First-principles data

formula; symmetry; system; functional; remark; result; measured
beta-brass (CuZn); -; -; optB88-vdW; -; average volume per atom 13.3 Å3/atom; volume 12.77 Å³/atom (diffraction)
boron arsenide (BAs); -; isolated sheet; DFT-PBE; -; lowest optical phonon frequency at Γ (imaginary shown as negative) 194.6 cm-1; -
BeZnS2; R3m; -; AM05; -; average volume per atom 16.9 Å3/atom; -
Al2 Ga1 In9 Se9 Te3; P31m; +2% biaxial strain in the (0001) plane; MACE-MPA-0+D3(BJ) (machine-learned potential); -; average volume per atom 31.2 Å3/atom; -
CuAu-ordered GaAs0.5Sb0.5; P-4m2; +1.2% biaxial strain in the (001) plane; DFT-r2SCAN; -; average volume per atom 26.1 Å3/atom; -
Ca1 Cd1 I4; C2/m; -; HSEsol; -; calculated E_gap 3.23 eV; -
Ag1 In1 O8 Pt3; R3m; -; PW91; -; directionally averaged hole effective mass (harmonic mean) 2.781 m0; -
gallium oxide (Ga2O3); R-3c; on the lattice of Al2O3; DFT-PBE; -; "average nearest-neighbor distance ⟨d_NN⟩ 1.863 angstrom; average of the 6 shortest interatomic distances from the Ga site 1.936 angstrom"; -
Ge1 O3 Ti1; Pm-3m; -; SevenNet-l3i5 (machine-learned potential); -; average volume per atom 11.7 Å3/atom; -
potassium hexabromoselenate (K2SeBr6); Fm-3m; +0.5% biaxial strain in the (001) plane; GLLB-SC; -; CBM effective mass 0.37 m0; -
aluminum phosphate (AlPO4); I-4; +1.2% uniaxial strain along [110]; DFT-PBEsol; -; "directionally averaged hole effective mass (harmonic mean) 3.594 m0; strain-induced change in total energy 0.019 meV per atom; stress along the uniaxial loading direction (positive for tension) 0.421 GPa"; -
ordered W0.5Mo0.5O3; P2_1; +1.12% shear strain between [100] and [010]; optB88-vdW; -; calculated minimum direct band gap 1.332 eV; -
Hg2Sb2Te5; P-3m1; -; PET-OMat-S (machine-learned potential); doubtful: it includes the strain energy of another functional's geometry; formation energy from the elements -0.06 eV atom⁻¹; -
4H-silicon carbide; -; +1% biaxial strain in the (0001) plane; GFN1-xTB (tight binding); -; "directionally averaged hole effective mass (harmonic mean) 0.886 m0; strain-induced change in total energy 3.405 meV per atom; mean in-plane stress σ_∥ (positive = tensile) 4.749 GPa"; unstrained SiC (4H, P63mc): hole mass 1 m_e (300 K)
BiSbO4; Cmmm; +2.4% uniaxial strain along [001]; DFT-PBE; -; average volume per atom 14.9 Å3/atom; unstrained BiSbO4 (C2/c): volume 12.86 Å³/atom (293 K, diffraction)
Hf1 S8 Ti2 V1; Pmmm; -; DFT-r2SCAN; -; largest single-site spin moment (m_max) 1.292 μB; -
Al1 Ni3 Zn2; P4/mmm; -; DFT-PBE; -; formation energy from the elements -0.37 eV atom⁻¹; -
Ta; Im-3m; -; optB86b-vdW; -; average volume per atom 18.0 Å3/atom; volume 18.06 Å³/atom (diffraction)
InNaSe; P4/mmm; -; DFT-r2SCAN; doubtful: it includes the strain energy of another functional's geometry; formation energy from the elements -0.56 eV atom⁻¹; -
Nb2AsP; Imm2; +2% biaxial strain in the (001) plane; PET-OMAD-S (machine-learned potential); -; "strain-induced change in total energy 11.82 meV per atom; mean in-plane stress σ_∥ (positive = tensile) 5.774 GPa"; -
CuGaO2; Cmc21; at 2.5 GPa; DFT (LDA); -; average volume per atom 10.9 Å3/atom; CuGaO2 (R-3m) at ambient pressure: volume 11.32 Å³/atom (diffraction)
palladium ditelluride (PdTe2); P-3m1; -; DFT-PBEsol; -; "near-Fermi-level density of states (DOS, window half-width ≈ 0.2 eV) 0.479 states/eV per atom; average Fermi velocity 6.689 10⁵ m/s"; -
As8 In3 V3; Pm; -; DFT-PBE; -; magnetic moment 0.05 Bohr magnetons per atom; -
δ-titanium hydride; -; -; DFT-PBEsol; -; "theoretical density 3.954 g cm⁻³; average nearest-neighbor distance ⟨d_NN⟩ 1.895 angstrom; a 4.376 angstrom; average of the 8 shortest interatomic distances from the Ti site 1.895 angstrom"; density 3.738 g/cm³ (fcc, X-ray density), a = 4.454 Å (CaF2 type)